DFT results

orthorhombic AsSbSeTe₂ in Imm2, orthorhombic / rev-vdW-DF2 / volume 28.6 Å³ per atom
TiCl4 in P2/c / PET-OMat-S+D3(BJ) (machine-learned potential) / volume 24.9 Å³ per atom; vs measured: TiCl4 (P21/c): volume 29.62 Å³/atom (150 K, diffraction)
2H-AgCoO₂ / LDA+U / volume 10.3 Å³ per atom
orthorhombic HfTi₂TaSi₄ in Pmmm, orthorhombic / r2SCAN / volume 15.6 Å³ per atom
tetragonal ordered Sn₀.₇₅Si₀.₂₅ in P4̄m2, tetragonal, under uniaxial strain of +0.8% in the [110] direction / PET-OMAD-S (machine-learned potential) / volume 30.7 Å³ per atom
hexagonal WReTe₄ in P6̄m2, hexagonal / rev-vdW-DF2 / volume 25.7 Å³ per atom
rhombohedral ordered CdSe₀.₅Te₀.₅ in R3m, rhombohedral, (0001)-plane biaxial strain: -2.4% / SevenNet-0 (machine-learned potential) / volume 32.3 Å³ per atom
monoclinic ordered MgGe₀.₅Si₀.₅N₂ in P2₁, monoclinic, (010)-plane biaxial strain: +0.5% / PBEsol / volume 11.3 Å³ per atom
trigonal NbSn₂S₅Se in P3m1, trigonal / PBE+D3(BJ) / volume 21.6 Å³ per atom
triclinic ScAlGa₆O₁₂ in P1, triclinic / PET-MAD-S 1.6 (machine-learned potential) / volume 10.7 Å³ per atom
trigonal GePb₄C in P3m1, trigonal / optB88-vdW / volume 28.0 Å³ per atom
tetragonal CsAgF₃ in I4/mcm, tetragonal, (001)-plane biaxial strain: +0.8% / r2SCAN / volume 17.7 Å³ per atom; vs measured: unstrained CsAgF3 (I4/mcm): volume 17.94 Å³/atom (diffraction)
rock-salt CdTe in Fm3̄m, cubic / LDA / volume 26.6 Å³ per atom; vs measured: CdTe (F-43m): volume 34.01 Å³/atom (diffraction)
rhombohedral BiSb₃Te₆ in R3m, rhombohedral, (0001)-plane biaxial strain: +0.75% / PET-OMat-S+D3(BJ) (machine-learned potential) / volume 32.6 Å³ per atom
trigonal CoAu₃Cu₂Sn₆ in P3̄m1, trigonal / PBEsol / volume 20.0 Å³ per atom
orthorhombic ordered Sn₀.₂₅Ge₀.₂₅Si₀.₅O₂ in Pmmm, orthorhombic / LDA / volume 9.1 Å³ per atom